zinc-blende ZnSe, at 2 GPa / PBEsol+D3 / computed Eg: 1.32 eV; vs experiment: ZnSe (cubic, F-43m) at ambient pressure: band gap 2.67 eV (300 K)
2H-LiNbS₂, -1% uniaxial strain along [0001] / GGA-PBEsol / average volume per atom: 15.3 Å^3/atom; vs experiment: unstrained LiNbS2 (P63/mmc): volume 15.49 Å³/atom (diffraction)
InAlN₂ (indium aluminum nitride) (space group R3m, rhombohedral), -1.6% biaxial strain in the (0001) plane / GGA-PBEsol / out-of-plane strain normal to (0001): 0.827 %
CuRh intermetallic (space group P-3m1, trigonal), on the lattice of RuRh / PET-MAD-S 1.6 (machine-learned potential) / frequency of the lowest Γ-point optical mode (negative values denote imaginary frequencies): 81.49 cm-1
antifluorite Na₂Se (space group Fm-3m, cubic), +2% biaxial strain in the (110) plane / DFT-LDA / E(ε) − E(0): 3.383 meV atom⁻¹ / mean biaxial stress (tension positive): 1.052 GPa
Hg1 S1 Te1 Zn1 (space group R3m, rhombohedral) / r2SCAN+D3(BJ) (remark: doubtful: the gap is so narrow that the bands may be crossed or inverted) / computed Eg: 0.07 eV
TiCuAl intermetallic (space group I4mm, tetragonal) / EAM (force field) (remark: doubtful: it relaxed to a cell whose proportions differ from the given one's by over 8%; without LO-TO splitting) / highest Γ-point phonon frequency: 261 cm-1
alpha-GeTe (space group R3m, rhombohedral), +3% biaxial strain in the (11-20) plane, other dimensions held / RPBE / computed Eg: 0.53 eV; vs experiment: unstrained GeTe (R3m): optical gap 0.8 eV (crystalline, approximate absorption edge, probably Burstein-shifted above the true gap)
TiRhNiAl intermetallic (space group P4mm, tetragonal) / GGA-PBEsol (remark: without LO-TO splitting) / highest Γ-point phonon frequency: 363 cm-1
rutile-type ZnF₂ / PET-OMAD-S (machine-learned potential) / average volume per atom: 11.6 Å^3/atom; vs experiment: volume 11.56 Å³/atom (293 K, diffraction)
Be (space group P6₃/mmc, hexagonal) / GGA-PBEsol / bulk elastic modulus: 124 GPa; vs experiment: bulk modulus 112 GPa (hcp, single crystal, ultrasonic)
AuAl₃ intermetallic (space group P6₃/mmc, hexagonal) / r²SCAN / electronic density of states near the Fermi level (within about 0.2 eV): 0.430 states/eV per atom